compound, space group, case, functional, remark, result, experimental value
FeNbO6Pb2, #25, "N atom occupying an O lattice site (next to 2 Nb), 8.33% N doping", PBEsol+U, "not the ground state; doubtful: the moment doesn't fit the electron count, so bands are partly filled on this k-mesh", total magnetization of the cell 9.339 μ_B; largest local magnetic moment (spin contribution) 4.103 μ_B, -
ordered SnSi1.5Ge0.5C2, #156, "(11-20) surface, film thickness 6.9 Å", revPBE, doubtful: the gap is so narrow that the bands may be crossed or inverted, calculated E_g 0.03 eV, -
Ga2In2Sr, #44, "(010) surface, film thickness 9.8 Å", PET-OMat-S (machine-learned potential), -, E_surf 0.45 J/m2, -
lithium borocarbide (LiBC), #194, "(11-20) surface, film thickness 5.5 Å", GGA-PBEsol, doubtful: it includes the strain energy of another functional's geometry, E_surf 3.17 J/m2, -
Al2As3Ga, #44, -, SCAN, -, calculated E_g 1.73 eV, -
Ba2Ge, #62, -, r²SCAN, -, unit-cell edge length a 8.475 Å; b-axis length 5.439 Å; unit-cell edge length c 10.13 Å, "a = 8.38, b = 5.48, c = 10.04 Å (diffraction, on the paper's own axes)"
indium phosphide (InP), -, "neutral P-on-In antisite defect, In-rich case, periodic cell with 32 atoms", PET-OMat-S+D3(BJ) (machine-learned potential), -, E_f 2.35 eV, -
MoSSe, #187, "Sb atom occupying a Se lattice site, +2% (0001) epitaxial strain, dopant fraction 1/8", rev-vdW-DF2, "doubtful: the moment doesn't fit the electron count, so bands are partly filled on this k-mesh", calculated maximum gap around the Fermi energy 0.299 eV; calculated occupied-unoccupied gap 0.000 eV, "MoSSe (Janus 1H monolayer, P3m1): optical gap = 1.75 eV (monolayer, 77 K, photoluminescence)"
S4SnV, #10, -, PBE+D3(BJ), -, E_f -0.66 eV per atom, -
ZnCdS2, P-4m2, -, PBEsol+D3(BJ), -, energy relative to the composition-weighted average of ZnS and CdS in their F-43m forms 14.22 meV per atom; Hill shear modulus 19.91 GPa; Hill Young's modulus E_H 54.62 GPa; ν_H 0.372; longitudinal sound speed in the polycrystalline material 4.572 km/s; transverse elastic wave velocity in the polycrystal 2.067 km/s, -
wulfenite (PbMoO4), I41/a, "(001) surface, 12.0 Å film", GGA-PBEsol, -, E_surf 0.28 J/m2, -
AlFeCoNi, I4/mmm, -, revPBE, doubtful: it includes the strain energy of another functional's geometry, E_f -0.33 eV per atom, -
TiMoSi2, Pmn21, "(100) surface, 3.9 Å film", WC, -, DOS within ~0.2 eV of E_F 0.829 states/eV per atom, -
InAl2As3, P3m1, "Si substituting for Al (site 2 of 2), 1 in 8", GGA-PBEsol, -, unit-cell edge length a 4.122 Å; unit-cell edge length c 10.01 Å; ⟨d⟩ from the doped site to its 4 NNs 2.444 Å; change in cell volume per atom -0.217 %, -
trigonal Te, P3221, -, r²SCAN, -, unit-cell edge length a 4.622 Å; unit-cell edge length c 5.905 Å; mass per unit volume 5.817 g cm⁻³; average distance from each atom to its closest neighbor 2.827 Å; separation of the closest pair of atoms 2.827 Å, "a = 4.45, c = 5.93 Å (α), density = 6.25 g/cm³ (metallic, 293 K)"
ordered AcOBr0.5Cl0.5, #99, "Se atom occupying a Cl lattice site, 1-in-4 replacement", r2SCAN+D3(BJ)-ATM, -, total magnetization of the cell 1 μ_B; largest local magnetic moment (spin contribution) 0.637 μ_B, -
Al5As2GaP4, #6, -, GFN1-xTB (tight binding), -, volume 21.6 Å³/atom, -
MgPb4SnSe6, P2/m, -, GGA-PBE, -, volume 28.2 Å³/atom, -
Cd2HgS2Se, P3m1, "(11-20) surface, 8.6 Å film", WC, -, calculated E_g 1.16 eV, -
Ba2CaNSb, #123, -, GGA-PBE, doubtful: the cell and its end members may not have kept one structure, energy relative to the composition-weighted average of Ca3NSb and Ba3NSb in their Pm-3m forms 55.68 meV per atom, -
AlNbRu2, #123, "(110) surface, film thickness 4.4 Å", GGA-PBEsol, -, calculated E_g 0.00 eV, -
ullmannite (nickel antimony sulfide), -, "(001) surface, film thickness 6.0 Å", r²SCAN, -, E_vac − E_F 4.66 eV, -
gallium arsenide (GaAs), -, "(110) surface, film thickness 18.4 Å", GLLB-SC, -, calculated minimum direct band gap 1.529 eV, "bulk GaAs (zincblende, F-43m): band gap = 1.42 eV (300 K, spectroscopic ellipsometry)"
Ag2TaSbO6, R-3, -, MACE-MPA-0 (machine-learned potential), -, Hill shear modulus 72.15 GPa; Hill Young's modulus E_H 187.9 GPa; maximum zone-centre phonon frequency ω_max of the modelled cell 771.6 cm-1; ν_H 0.302; longitudinal sound speed in the polycrystalline material 5.587 km/s; transverse elastic wave velocity in the polycrystal 2.976 km/s, -
ordered In0.75Ga0.25N, #8, "(010) surface, film thickness 8.6 Å", GGA-PBEsol, -, E_surf 1.44 J/m2, -
rock-salt ScN, Fm-3m, "(110) surface, 6.3 Å film", GGA-PBEsol, -, average distance from each atom to its closest neighbor 2.069 Å; distance between the top and bottom atomic planes of the slab 4.488 Å; separation of the closest pair of atoms 2.066 Å, -
Ba2O9SrTi3, #156, -, GGA-PBE, -, mass per unit volume 5.503 g cm⁻³; average distance from each atom to its closest neighbor 2.059 Å; unit-cell edge length a 5.687 Å; unit-cell edge length c 7.002 Å; mean interatomic distance between barium and its 12 nearest neighbouring atoms 2.857 Å; mean interatomic distance between strontium and its 12 nearest neighbouring atoms 2.839 Å, -
NbPSe, #71, "(100) surface, film thickness 8.6 Å", GGA-PBE, doubtful: it includes the strain energy of another functional's geometry, E_surf 1.17 J/m2, -
antifluorite magnesium germanide, #225, "(311) surface, film thickness 9.6 Å", HSEsol, -, calculated E_g 0.00 eV, "bulk Mg2Ge (Fm-3m): band gap = 0.55 eV (polycrystal, thermal gap, extrapolated to 0 K)"
antiperovskite Ca3OSn, -, -, GGA-PBEsol, -, bulk modulus 60 GPa, -
MoP3TaW, #8, "C atom occupying a P lattice site (next to 1 Mo, 3 Ta and 2 W), 11.1% C doping", GGA-PBEsol, -, DOS within ~0.4 eV of E_F 0.410 states/eV per atom, -
Ru2Sb2TeS, P21, "(001) surface, 18.0 Å film", GGA-PBEsol, -, calculated E_g 0.00 eV, -